DFT results

According to r2SCAN+D3(BJ), AlSbO4 (I-4) (at 1.5 GPa) (remark: doubtful: it includes the strain energy of another functional's geometry) has an enthalpy difference with respect to the P3121 structure of 68.02 meV per atom.

According to MEAM (force field), Fe<sub>3</sub>Mn<sub>2</sub> (#12) has an arithmetic mean of the Voigt and Reuss shear moduli of 73.92 GPa, a Hill-averaged Young's modulus of 190.4 GPa, a Voigt-Reuss-Hill Poisson ratio ν<sub>VRH</sub> of 0.288, an isotropic aggregate V<sub>P</sub> of 5.676 km s⁻¹, an aggregate shear-wave velocity V<sub>S</sub> of 3.097 km s⁻¹ and a Debye temperature (elastic) of 449.7 K.

At the DFT (PBE) level, h-magnesium monoxide (#194) (+1.5% [0001] uniaxial strain) (remark: without LO-TO splitting) shows a highest phonon wavenumber at q = 0 (without LO–TO splitting) of 508 cm⁻¹. When unstrained MgO (rocksalt, Fm-3m) is measured, the highest zone-centre phonon is 396 cm⁻¹ (single crystal, 300 K, infrared spectroscopic ellipsometry).

According to DFT (PBEsol), Ni2GeSi (Pmn21) has a D(E) averaged from about 0.2 eV below to about 0.2 eV above E<sub>F</sub> of 0.258 states/eV per atom.

According to DFT (PBE), Cd3Hg3S5Se (P3m1) (remark: doubtful: it includes the strain energy of another functional's geometry) has a heat of formation of -0.42 eV/atom.

At the GW (G0W0 from PBE) level, GeSi2O6 (C2) shows a calculated band gap of 7.82 eV.

At the MACE-MPA-0+D3(BJ) (machine-learned potential) level, 1T-SnSe2 (P-3m1) (+1.5% uniaxial strain along [1-100]) shows a mean atomic volume of 25.9 Å³ per atom. As measured, unstrained SnSe2 (P-3m1) has a volume of 25.74 Å³/atom (diffraction).

According to DFT (PBEsol), BaSrHf2O6 (Amm2) has a calculated E<sub>g</sub> (direct) of 3.786 eV.

According to DFT (PBE), Na2AgBi3S6 (C2/m) has a harmonic average of the effective mass of holes over crystal directions of 0.515 m_e.

According to DFT (PBE), RhNiAl2 (P4/mmm) has a Debye temperature (elastic) of 475.2 K.

At the DFT-LDA level, a two-dimensional crystal of MoTe<sub>2</sub> (molybdenum(IV) telluride) shows an electron work function of 4.82 eV.

At the r2SCAN meta-GGA level, a two-dimensional crystal of TaSe<sub>2</sub> (tantalum(IV) selenide) (-0.75% uniaxial strain along the shortest lattice vector) shows an electron work function of 5.54 eV.

At the DFT (PBEsol) level, cubic Li3Bi (Fm-3m) shows a calculated band gap of 0.39 eV. Measurements on Li3Bi (Fm-3m) find a band gap of 0.7 eV (thermal gap).

According to DFT (PBE), NiRuGeSi (#6) ((001) in-plane biaxial strain of -3%) has a cell parameter a of 5.507 angstrom, a unit-cell parameter b of 3.016 angstrom, a cell parameter along the c axis of 6.373 angstrom, a mass density of 8.174 g/cm^3, a mean nearest-neighbour distance of 2.358 angstrom and a minimum first-shell distance around Si of 2.320 angstrom.

At the DFT (PBEsol) level, Ga<sub>3</sub>N<sub>2</sub>P (#156) shows a cell parameter a of 3.384 angstrom, a cell parameter along the c axis of 8.471 angstrom, a mass density of 5.301 g/cm^3 and a mean nearest-neighbour distance of 2.010 angstrom.

According to DFT (PBE), IrInP (F-43m) has a mean atomic volume of 19.0 Å³ per atom.